With PET-OMat-S (machine-learned potential), we obtain for Sr3TiMoO7 in I4mm (+2% biaxial strain in the (100) plane) an energy relative to the unstrained cell of 7.934 meV/atom and a mean in-plane stress, positive in tension of 4.563 GPa.
Calculations on Ca3ZnF8 in Cmmm, no. 65 ((100) in-plane biaxial strain of -2.4%) with PBEsol (remark: doubtful) yield a hole mass (harmonic mean over directions) of 4.311 m_e.
With LDA, we obtain for In2GaAs2Sb in Imm2, no. 44 a volume of 27.6 Å³/atom.
With PBE, we obtain for Cd4Hg2SSe5 in P3m1, no. 156 ((11-20) in-plane biaxial strain of +1.6%) a calculated band gap of 0.00 eV.
Calculations on Mg2YNbO6 in Cc, no. 9 with MACE-MPA-0 (machine-learned potential) yield a volume of 13.6 Å³/atom.
Calculations on L21 CrCo2Ge (pressure: 8 GPa) with r2SCAN yield a magnetic moment of 1.00 μB/atom.
With PET-MAD-S 1.6 (machine-learned potential), we obtain for Sc3AlN4 in I4/mmm, no. 139 ((001) in-plane biaxial strain of +0.5%) a lowest optical phonon at the zone centre (negative if imaginary) of -62.33 cm⁻¹.
Calculations on CoNiGeSi in P21, no. 4 ((010) in-plane biaxial strain of -1.5%) with RPBE yield a density of states within about 0.2 eV of the Fermi level of 0.451 states/eV per atom.
With PET-OMAD-S (machine-learned potential), we obtain for Co2SSb2O in Pm, no. 6 ((010) in-plane biaxial strain of +1.5%) a volume of 15.3 Å³/atom.
With PBEsol, we obtain for ZnC2Se2 in Pc (-1.2% biaxial strain in the (010) plane) a lattice constant a of 5.168 Å, a lattice constant b of 4.444 Å, a lattice constant c of 6.759 Å, a density of 5.540 g/cm³, a mean distance to the nearest neighbour of 1.814 Å and a shortest distance from Zn to its first shell of neighbours of 2.130 Å.
Calculations on Na5ClBr4 in I4/mmm, no. 139 with r2SCAN yield an electron effective mass of 0.35 m_e.
With PBEsol, we obtain for cubic perovskite strontium cobaltite in Pm-3m, no. 221 a lattice constant a of 3.774 Å, a density of 6.008 g/cm³ and a mean distance to the nearest neighbour of 2.044 Å. When it is measured, a = 3.855 Å (cubic perovskite) and the density is 5.605 g/cm³ (perovskite, from unit-cell volume).
With PBEsol, we obtain for orthorhombic germanium monosulfide a density of 4.442 g/cm³, a mean distance to the nearest neighbour of 2.444 Å, a lattice constant a of 10.32 Å, a lattice constant b of 3.670 Å, a lattice constant c of 4.131 Å and a mean distance from the S site to its 6 nearest neighbours of 2.801 Å. When it is measured, the density is 4.24 g/cm³ (single crystal, 298 K) and a = 10.494, b = 3.642, c = 4.305 Å (orthorhombic layered, single crystal, 300 K, single-crystal XRD, on the paper's own axes).
Calculations on Al2PAs in R3m, no. 160 with mBJ yield a hole mass (harmonic mean over directions) of 0.345 m_e.
Calculations on HfGeO4 in Cmmm with PBE yield a transverse speed of sound in a polycrystal of 3.773 km/s and an elastic Debye temperature of 558.0 K.
Calculations on Fe2AlB2 in Cmmm (+1.6% biaxial strain in the (001) plane) with revPBE yield a density of states within about 0.2 eV of the Fermi level of 0.420 states/eV per atom, a spin polarisation near the Fermi level of -10.27 % and a largest spin moment on one atom of 1.297 μB. Experiment gives unstrained Fe2AlB2 (orthorhombic Fe2AlB2 type, Cmmm) an ordered moment of 1.4 μB (for Fe, neutron powder diffraction).